Calculated properties

uranium ruthenium silicide URu2Si2 (I4/mmm) / r2SCAN+rVV10 / spin moment of U: 2.23 μB; vs experiment: ordered moment 0.03 μB (for U, low temperature ordered moment)
M-type hexaferrite Fe12O19Sr / PBE0 / calculated band gap: 3.46 eV; vs experiment: smallest direct gap 1.7 eV
hexagonal FeGe (P6/mmm) / vdW-DF2 / volume: 15.8 Å³/atom; vs experiment: FeGe (P213): volume 12.89 Å³/atom (diffraction)
cotunnite-type BaBr2 / rVV10 / lattice constant a: 8.286 Å / lattice constant b: 4.967 Å / lattice constant c: 10.008 Å; vs experiment: a = 8.276, b = 4.956, c = 9.919 Å (quoted from Brackett et al., on the paper's own axes)
AuSe (C2/m) / HSEsol / lattice constant a: 8.628 Å / lattice constant b: 3.661 Å / lattice constant c: 6.283 Å / cell angle β: 105.44 degrees; vs experiment: a = 8.355, b = 3.663, c = 6.262 Å (X-ray diffraction, on the paper's own axes)
rock-salt LaSb (Fm-3m) / rev-vdW-DF2 / formation energy: -1.29 eV/atom; vs experiment: formation enthalpy -261.1 kJ/mol (300 K, direct-reaction isoperibol calorimetry)
MnO3Ti-I / HSE06 hybrid DFT / spin moment of Mn: 4.17 μB; vs experiment: ordered moment 4.55 μB (I, for Mn, neutron diffraction)
IrSi3 (P63mc) / RPBE / formation energy: 0.10 eV/atom
minium (O4Pb3) / HSEsol / calculated least direct gap: 2.25 eV
Cu-Mn-In compound Cu2MnIn (Fm-3m) / B3LYP / formation energy: -0.06 eV/atom
cubic O3SrTi / r2SCAN+D4 / isotropic shear modulus: 124 GPa / isotropic Young's modulus: 307 GPa / isotropic Poisson's ratio: 0.233 / elastic constant C11: 359 GPa / elastic constant C12: 108 GPa / elastic constant C13: 108 GPa; vs experiment: shear modulus 112.8 GPa (pulse-echo ultrasonics at ambient conditions), Young's modulus 285 GPa, Poisson's ratio 0.226 (perovskite, cubic, 298 K, Hill average of single-crystal constants, ultrasonic pulse), C11 317.6 GPa (cubic perovskite, single crystal, 295 K), C12 103 GPa (cubic, single crystal, 298 K, adiabatic)
Tl2CdSnSe4 (I-42m) / HSE06, corrected for spin-orbit coupling / calculated band gap: 1.07 eV; vs experiment: band gap 1.39 eV (optical)
chalcopyrite ZnGeP2 (I-42d) / rVV10 (remark: without LO-TO splitting) / highest zone-center phonon frequency: 368 cm-1; vs experiment: highest zone-centre phonon 399 cm⁻¹ (optical phonon spectroscopy)
chalcopyrite AgFeSe2 (I-42d) / r2SCAN meta-GGA / spin moment of Fe: 3.46 μB
GeIn2Na2S6 (Cc), on the r2SCAN+rVV10 structure / DD-r2SCANH with spin-orbit coupling / calculated least direct gap: 4.18 eV; vs experiment: band gap 3.17 eV (powder, 298 K, UV-vis diffuse reflectance)
double perovskite Ba2NiO6W / r2SCAN meta-GGA / cohesive energy: 6.00 eV per atom
rock salt NY (Fm-3m) / r2SCAN meta-GGA / formation energy: -1.96 eV/atom; vs experiment: formation enthalpy -71.5 kcal/mol (fcc, 298 K)
CaMn2O4 marokite / AM05 / calculated least direct gap: 1.49 eV
yttrium molybdenum oxide Y2Mo4O15 (P2_1/c) / HSE06+D3 (remark: D3 may have made this false) / calculated least direct gap: 5.01 eV
Ru / r2SCAN+D3 / isotropic shear modulus: 216 GPa / isotropic Young's modulus: 538 GPa / isotropic Poisson's ratio: 0.244 / elastic constant C11: 632 GPa / elastic constant C12: 206 GPa / elastic constant C13: 192 GPa; vs experiment: shear modulus 176 GPa, Young's modulus 431.49 GPa (polycrystal, 298 K), Poisson's ratio 0.25 (hcp, 298 K, annealed), C11 562.6 GPa (hcp, single crystal, 298 K, adiabatic), C12 187.2 GPa, C13 167.9 GPa (hcp, single crystal, 173 K)
AlGdO3 perovskite / DFT (PBEsol) / bulk modulus: 197 GPa; vs experiment: bulk modulus 203 GPa (perovskite, isotropic aggregate)
Nb2O15Pb2Se4 (C2/c) / r2SCAN meta-GGA / formation energy: -1.59 eV/atom
B11Ba4FO20 (Cmc2_1) / optB86b-vdW / volume: 12.1 Å³/atom; vs experiment: volume 12.04 Å³/atom (296 K, diffraction)
rutile IrO2 / BEEF-vdW / formation energy: -0.77 eV/atom; vs experiment: formation enthalpy -242.7 kJ/mol (298.15 K)
MgIn2S4 (Imma), on the r2SCAN structure / DD-r2SCANH with spin-orbit coupling / calculated least direct gap: 2.44 eV
pyrite-type NiS2 / rev-vdW-DF2 / formation energy: -0.35 eV/atom; vs experiment: formation enthalpy -140 kJ/mol (298 K)
LBO (LiB3O5) (Pna21) / revPBE (remark: it relaxed far from the starting structure) / lattice constant a: 9.688 Å / lattice constant b: 7.653 Å / lattice constant c: 4.865 Å; vs experiment: a = 8.452, b = 7.387, c = 5.202 Å (148 K, diffraction, on the paper's own axes)
LuNi2B2C (I4/mmm) / PBE0 / formation energy: -0.46 eV/atom
rock salt OSr / r2SCAN meta-GGA / elastic constant C11: 183 GPa / elastic constant C33: 183 GPa; vs experiment: C11 173 GPa (NaCl type, single crystal, 298 K)
Y-Au compound YAu2 (I4/mmm) / vdW-DF3-opt2 / volume: 20.7 Å³/atom
HfB2O5 (P21/c) / PBE0 / formation energy: -2.94 eV/atom
Mn2O4Si (Pnma) / PBE+D3 (remark: D3 may have made this false) / formation energy: -2.03 eV/atom; vs experiment: formation enthalpy -1725 kJ/mol (tephroite, 298 K)